We ran PET-OMat-S (machine-learned potential) on PbFe2SnO6 (R3) and found that its Voigt–Reuss–Hill shear modulus is 52.09 GPa, its isotropic Young's modulus in the Voigt–Reuss–Hill (VRH) scheme is 137.7 GPa, its stiffness matrix element C11 is 238.2 GPa, its stiffness matrix element C12 is 113.5 GPa, its stiffness matrix element C13 is 73.78 GPa and its stiffness matrix element C33 is 180.2 GPa.
When rutile tin dioxide (under uniaxial strain of +1.5% in the [001] direction) is calculated with DFT-PBE, the calculated smallest direct gap is 0.527 eV. When SnO2 (P42/mnm) is measured, the band gap is 3.5 eV (n-type electrode).
We ran DFT-r2SCAN on MgSiSe3 (Cm) (under an applied pressure of 1.5 GPa) and found that its calculated smallest direct gap is 1.282 eV.
We ran GW (G₀W₀@PBE) on carbon (C) (Fd-3m) (under an applied pressure of 4 GPa) and found that its calculated band-gap energy is 5.50 eV. As measured, C (diamond, Fd-3m) at ambient pressure has a band gap of 5.4 eV (0 K).
We ran GFN1-xTB (tight binding) on Cu3AgCl4 (P-43m) and found that its Voigt–Reuss–Hill shear modulus is 10.11 GPa, its isotropic Young's modulus in the Voigt–Reuss–Hill (VRH) scheme is 28.58 GPa, its stiffness matrix element C11 is 63.66 GPa, its stiffness matrix element C12 is 51.35 GPa and its stiffness matrix element C44 is 14.09 GPa.
We ran DFT-PBEsol on Ta7Fe6 (R-3m) (+1.6% (0001) biaxial strain) and found that its magnetic moment per atom is 0.44 μB per atom.
When ordered Cd0.75Zn0.25S (P3m1) (+1.2% (0001) biaxial strain) is calculated with HSE06@PBE, the calculated band-gap energy is 2.38 eV.
We ran rev-vdW-DF2 on ZB indium phosphide (+1% (001) biaxial strain) (remark: without LO-TO splitting) and found that its ω_max(Γ) is 286 cm⁻¹. In the lab, unstrained InP (zinc blende, F-43m) shows a highest zone-centre phonon of 305 cm⁻¹ (single crystal, 300 K, Raman scattering).
When β-Pb3P2O8 (R-3m) is calculated with DFT (LDA), the formation energy per atom is -2.17 eV atom⁻¹. Measurements on Pb3P2O8 (C2/c) find a formation enthalpy of -620.3 kcal/mol (single crystal, 298 K).
When Ba3FeN3 (P63/m) is calculated with DFT (LDA) (remark: doubtful: it includes the strain energy of another functional's geometry), the formation energy per atom is -0.85 eV atom⁻¹.
We ran DFT-PBE on FePt2 (I4/mmm) and found that its near-Fermi-level density of states (DOS, window half-width ≈ 0.2 eV) is 0.665 states/eV per atom, its ⟨vF⟩ is 5.473 10⁵ m/s, its spin polarisation of the electronic states near the Fermi level is -30.81 % and its maximum local spin moment is 2.982 μB.
When FeTeS (P21/c) is calculated with DFT-PBE, the a is 5.889 Å, the b-axis length is 5.926 Å, the unit-cell parameter c is 5.969 Å, the density ρ is 6.895 g/cm3, the avg. NN distance rNN is 2.395 Å and the β (conventional cell) is 94.73 °.
When aluminum sulfide (Al2S3) (R-3) is calculated with DFT (LDA), the density ρ is 2.924 g/cm3, the avg. NN distance rNN is 2.361 Å, the a is 5.935 Å, the unit-cell parameter c is 16.77 Å and the average Al-site bond length (6 nearest neighbors) is 2.392 Å. In experiments on Al2S3 (β, P63mc), the density is 2.47 g/cm³.
When SrPtAs (P63/mmc) (under uniaxial strain of -1.2% in the [1-100] direction) is calculated with DFT-PBE (remark: without LO-TO splitting), the ω_max(Γ) is 212 cm⁻¹.
When Sr2TiPbO6 (Fm-3m) is calculated with SevenNet-l3i5 (machine-learned potential), the atomic volume is 13.9 Å³/atom.
When CuPt-ordered InP0.5As0.5 (-1.5% (0001) biaxial strain) is calculated with GFN1-xTB (tight binding), the lowest optical phonon frequency at Γ (imaginary shown as negative) is 26.07 cm⁻¹.